DFT results

MgYIr2Ga2 in P-3m1 by vdW-DF3-opt2 → electronic density of states near the Fermi level (within about 0.2 eV) 0.364 states/eV per atom
ordered Sc0.5In0.5N in P3m1, at 8 GPa by r²SCAN (remark: without LO-TO splitting) → highest optical phonon frequency at Γ 588 cm^-1
nickel gallium germanide Ni4GaGe3 in Im-3m by mBEEF → ΔHf -0.21 eV/atom
NbRu intermetallic in Pmmn by r2SCAN+rVV10 → average volume per atom 16.1 Å³/atom; vs expt.: NbRu (P4/mmm): volume 15.21 Å³/atom (diffraction)
Zr3VCN in Imm2, on the lattice of Ti3VCN by r²SCAN → minimum optical phonon frequency ω_min at the Γ point (imaginary modes negative) 174.7 cm^-1
Nb3Sb in Pm-3n, +2.4% biaxial strain in the (110) plane by HSE → electronic density of states near the Fermi level (within about 0.2 eV) 0.320 states/eV per atom, E_strain 20.70 meV atom⁻¹, mean in-plane stress σ∥ (positive = tensile) 7.206 GPa
rock-salt CaO in Fm-3m by MS2 → computed minimum direct band gap 4.417 eV; vs expt.: smallest direct gap 7.08 eV (assigned to Γ though others put the least direct gap at X, at an unstated temperature)
ZrPd3 in Pm-3m by HSE → minimum optical phonon frequency ω_min at the Γ point (imaginary modes negative) 127.6 cm^-1
Hf2 S4 Se2 Zr1 in P3m1 by r2SCAN+D3(BJ) → crystal density 5.788 g/cm3, mean distance to the closest neighbouring atom 2.576 angstrom, a 3.682 angstrom, lattice constant c 17.94 angstrom, average Zr-site bond length (6 nearest neighbors) 2.616 angstrom
ordered Cd0.25Hg0.25Zn0.5Se in P-42m by GGA-PBEsol → ΔHf -0.51 eV/atom
tantalum vanadium carbide Ta2V2C3 in R3m, cell parameters taken from Ta2Nb2C3 by r²SCAN (remark: doubtful) → 300 K lattice-scattering resistivity in the basal plane 181.8 uOhm cm, c-axis ρe-ph at 300 K 229.1 uOhm cm, λe-ph 0.931, electronic mean free path at T = 300 K 2.611 nm
manganese rhodium bismuth antimonide Mn4Rh4Bi3Sb in P-43m by r²SCAN → ΔHf -0.27 eV/atom